First-principles data

compound; symmetry; method; remark; mean atomic volume [A^3/atom]; observed
Sr5N2S2; C2/m; GGA-PBEsol; -; 25; -
NiPt3V6; Amm2; SOGGA; -; 13; -
ZrTi3Mn2; P4/mmm; HSE06; -; 15; -
CuN2Na5; I4/mmm; MACE-MPA-0 (machine-learned potential); -; 24; -
Hf5In2Nb; I4/mmm; GGA-PBEsol; -; 21; -
Au5CaMg; I-4m2; r2SCAN+D3(BJ)-ATM+SOC; -; 19; -
La5TlS4; I4/m; PET-MAD-S 1.6 (machine-learned potential); -; 27; -
Br4K2Pt; P4/mmm; MACE-MPA-0+D3(BJ) (machine-learned potential); -; 34; -
KLi2Sb; Pmmn; r²SCAN; -; 28; -
Al3Rb2; I4/mmm; MACE-MPA-0 (machine-learned potential); -; 32; -
AlB3In2P3Sb3; P31m; r²SCAN; -; 21; -
Ir2Zn2B; P4/mbm; GGA-PBEsol; -; 13; Ir2Zn2B (Cmcm): volume 12.73 Å³/atom (diffraction)
SeTe2Y3; I4/mmm; PET-MAD-S 1.6 (machine-learned potential); -; 28; -
La2Zn2AlIn; Cm; MACE-MPA-0 (machine-learned potential); -; 25; -
Ba3Ag5; Cmcm; MACE-MPA-0 (machine-learned potential); -; 33; -
Ba4PI5; C2/m; r²SCAN; -; 49; -
ordered Ga0.25Al0.75Sb0.5As0.5; Amm2; LC-ωPBE; -; 25; -
AsB2P; I-42d; GGA-PBEsol; -; 12; -
NiPt; C2/m; GGA-PBEsol; -; 13; -
Nb3TlV2; Cmmm; PET-OMat-S (machine-learned potential); -; 18; -
Hg3STe2; Cm; HSE06; -; 32; -
BrHIY; P6_3mc; rVV10; -; 25; -
Se4SnZn2; P-42m; r²SCAN; -; 26; -
Mg5Pd6Sn; P2/m; SevenNet-0 (machine-learned potential); doubtful; 17; -
Sc5MoN6; C2/m; r²SCAN; -; 11; -
CoRuSn3Zr3; P-62c; r²SCAN; -; 20; -
RuAg6IrPd; Imm2; SevenNet-l3i5 (machine-learned potential); -; 17; -
AuCuIn4; P4/mmm; MACE-MPA-0 (machine-learned potential); -; 23; -
BiO6PbSb; P312; r²SCAN; -; 15; -
Te; Pm-3m; LDA; -; 31; Te (P3121): volume 33.99 Å³/atom (diffraction)
In4AlN2As3; R3m; r²SCAN; -; 22; -
Ga4LaYZn4; Cmmm; GGA-PBEsol; -; 18; -